Computed values

At the rev-vdW-DF2 level, trigonal MnSSe (P3̄m1) (superlattice, 4/4 stacking) shows a net moment of 0.89 μB/atom.
According to HSE12s, Eu4As2O (I4/mmm) has a volume of 27.0 Å³/atom. Experimentally, it has a volume of 26.57 Å³/atom (diffraction).
According to rMS-RPBEl, tetragonal Si₄TaV (P4/mmm) (superlattice, 1/1 stacking) has a calculated band gap of 0.00 eV.
According to r2SCAN meta-GGA, orthorhombic AlAu₂ (Pnma) has an energy of formation of -0.32 eV/atom. Experiment gives AlAu2 (γ) a formation enthalpy of -104.7 kJ/mol.
At the r2SCAN meta-GGA level, cubic HfNiPdZn (F4̄3m) shows a density of states within about 0.4 eV of the Fermi level of 0.585 states/eV per atom.
According to PET-OMat-S (machine-learned potential), monoclinic Au₄Ba₃Pd₄Pt (P2) (superlattice, 2/2 stacking) has an energy of formation of -0.58 eV/atom.
According to DFT-LDA, orthorhombic TaTi₃ (Pmmn) (remark: doubtful: it includes the strain energy of another functional's geometry) has an energy of formation of 0.10 eV/atom.
At the r2SCAN meta-GGA level, monoclinic Ca₂O₆PbZr (C2/m) shows an energy of formation of -2.77 eV/atom.